Simulation summary

Hf₂ZrVN₄ (No. 187) | DFT (PBEsol) | volume: 10.8 A^3/atom
CuAu-ordered copper aluminium diselenide | DFT-LDA | volume: 20.2 A^3/atom; vs measured: CuAlSe2 (I-42d): volume 21.54 Å³/atom (diffraction)
In₂AlAsSb₂ (No. 156) | DFT-LDA | volume: 29.6 A^3/atom
K2PbSe2O8 (R-3m) | DFT (PBEsol) | volume: 15.2 A^3/atom
tau-manganese aluminum (No. 123), under biaxial strain of -0.8% in the (110) plane | DFT (PBEsol) | volume: 12.7 A^3/atom
Mg₂CdZn₂S₅ (No. 119) | OFR2 | volume: 21.5 A^3/atom
ordered Sn₀.₅Si₀.₁₂₅Ge₀.₃₇₅ (No. 8) | PET-OMAD-S (machine-learned potential) | volume: 28.1 A^3/atom
PtSSe (No. 156), pressure: 6 GPa | rVV10 | volume: 18.5 A^3/atom
L21 NbFe₂Ga | DFT (PBEsol) | volume: 12.5 A^3/atom
Rb₆OPo₂ (No. 164) | DFT (PBEsol) | volume: 37.9 A^3/atom
CdZnSn2As4 (I-4), at 3 GPa | r2SCAN meta-GGA | volume: 25.6 A^3/atom
Zn2HfO4 (Cmmm) | DFT (PBEsol) | volume: 11.8 A^3/atom
Hf₂V₂C₃N (No. 47) | BEEF-vdW | volume: 10.9 A^3/atom
CuPt3 (Pmmm) | vdW-DF-C09 | volume: 14.3 A^3/atom
CSbO₃ (No. 166) | r2SCAN+D3(BJ) | volume: 12.8 A^3/atom
La₂Zn₂Sn (No. 71) | DFT (PBEsol) | volume: 24.5 A^3/atom
indium(III) phosphide (InP) | TPSS | volume: 26.3 A^3/atom; vs measured: volume 25.41 Å³/atom (diffraction)
LaTi₂AlC (No. 123) | DFT (PBEsol) | volume: 18.4 A^3/atom
InGa₂P₃ (No. 119), pressure: 8 GPa | GFN1-xTB (tight binding) | volume: 21.4 A^3/atom
Au₂SnBr₆ (No. 148), pressure: 4 GPa | SevenNet-0+D3(BJ) (machine-learned potential) | volume: 24.7 A^3/atom
CaAgGeSi₂ (No. 107) | r2SCAN meta-GGA | volume: 19.6 A^3/atom
SrGeO3 (Pm-3m), at 10 GPa | rSCAN | volume: 10.5 A^3/atom; vs measured: SrGeO3 (C2/c) at ambient pressure: volume 15.91 Å³/atom (293 K, diffraction)
Rb₂CdF₂Cl₂ (No. 139), pressure: 6 GPa | vdW-DF3-opt2 | volume: 20.5 A^3/atom
MoAu₈ (No. 139) | EAM (force field) | volume: 17.1 A^3/atom